| formula | symmetry | system | functional | remark | result | experimental value |
|---|---|---|---|---|---|---|
| tetragonal Al₃BN₂P₂ | No. 115 | - | DFT-PBEsol | doubtful: the gap is so narrow that the bands may be inverted | m_e* 0.37 m0 | - |
| cubic La₃AlO | No. 221 | - | mTASK | doubtful | density of states within about 0.2 eV of the Fermi energy 0.532 states/eV per atom | - |
| tetragonal CuAu₂Zn | No. 123 | - | rMS-RPBEl | - | calculated electronic band gap 0.00 eV | - |
| rhombohedral Sr₂AsCl | No. 166 | - | PBEsol+D3 | - | elastic tensor component C13 23.15 GPa; elastic tensor component C33 37.02 GPa; elastic tensor component C44 24.98 GPa; Voigt-Reuss-Hill Poisson ratio ν_VRH 0.240; polycrystalline longitudinal elastic wave velocity v_l 3.878 km s⁻¹; S-wave velocity of the polycrystalline material 2.267 km s⁻¹ | - |
| orthorhombic germanium monosulfide | - | shear strain of +4.5% between the [010] and [100] directions | r²SCAN+rVV10 | - | min. optical phonon freq. at Γ (imag. as negative) 43.06 1/cm | - |
| orthorhombic LaSbS₂F₂ | No. 31 | biaxially strained by +0.75% in the (001) plane | PET-OMAD-S (machine-learned potential) | - | cell volume per atom 19.4 Å^3/atom | - |
| monoclinic InAlGa₂Se₆ | No. 8 | - | DFT (r2SCAN) | - | m_e* 0.15 m0 | - |
| tetragonal Rb₂H₂S | No. 139 | - | DFT-PBEsol | - | min. optical phonon freq. at Γ (imag. as negative) -129.9 1/cm; mean electronic dielectric constant ε_∞ 3.497; n_∞ (orientational average) 1.870; optical anisotropy Δn (n_e − n_o) 0.126 | - |
| monoclinic Au₄SnPbSb₄ | No. 12 | - | PET-OMAD-S (machine-learned potential) | - | S-wave velocity of the polycrystalline material 1.180 km s⁻¹; θ_D from the mean sound velocity 137.9 K | - |
| trigonal Sn₂Ge₃C | No. 156 | biaxially strained by +2.4% in the (101̄0) plane | MACE-MPA-0 (machine-learned potential) | without LO-TO splitting | highest-frequency Γ mode without LO–TO splitting 449 1/cm | - |
| InAlAsBi | Pmmn | - | DFT-PBEsol | doubtful: the cells may differ in a second way, such as a distortion that only some of them made, so their differences needn't come from the stated change | ΔH_f -0.03 eV/atom | - |
| monoclinic ordered SnS₁.₅Se₀.₅ | No. 12 | - | PET-OMAD-S (machine-learned potential) | doubtful: it includes the strain energy of another functional's geometry | ΔH_f -0.41 eV/atom | - |
| Li2InYSe4 | P2/m | - | DFT-PBEsol | doubtful | mean electronic dielectric constant ε_∞ 8.630; n_∞ (orientational average) 2.938 | - |
| tetragonal LaYV₂O₈ | No. 119 | - | DFT-PBEsol | - | S-wave velocity of the polycrystalline material 3.031 km s⁻¹; θ_D from the mean sound velocity 420.7 K | - |
| tetragonal Mg₂Sc₂Ni | No. 139 | biaxially strained by +1% in the (001) plane | MACE-MPA-0 (machine-learned potential) | without LO-TO splitting | highest-frequency Γ mode without LO–TO splitting 242 1/cm | - |
| orthorhombic ordered Hf₀.₅Ti₀.₅Nb₄ | No. 65 | biaxially strained by +3% in the (010) plane | hybrid DFT (HSE06) | - | calculated electronic band gap 0.00 eV | - |
| monoclinic Cu₃InGa₂Te₆ | No. 8 | - | DFT (LDA) | doubtful: it includes the strain energy of another functional's geometry | ΔH_f -0.17 eV/atom | - |
| Cs2LiInF6 | P-3m1 | - | r²SCAN+D3(BJ) | - | static k value 7.8 | - |
| tetragonal Ag₃UO₄ | No. 139 | - | DFT-PBEsol | without LO-TO splitting | highest-frequency Γ mode without LO–TO splitting 495 1/cm | - |
| rhombohedral KRhO₂ | No. 166 | - | DFT-PBEsol | - | ΔH_f -1.14 eV/atom | - |
| rhombohedral In₂Al₃As₂Sb₃ | No. 160 | - | SevenNet-0 (machine-learned potential) | without LO-TO splitting | highest-frequency Γ mode without LO–TO splitting 301 1/cm | - |
| tetragonal Zr₄PdPt | No. 123 | - | DFT-PBEsol | without LO-TO splitting | highest-frequency Γ mode without LO–TO splitting 231 1/cm | - |
| hexagonal MoAl₅ | No. 189 | - | optB88-vdW | - | cell volume per atom 15.8 Å^3/atom | MoAl5 (R-3c): volume = 15.47 Å³/atom (diffraction) |
| trigonal KGaAsH | No. 156 | - | PET-OMAD-S (machine-learned potential) | - | cell volume per atom 21.0 Å^3/atom | - |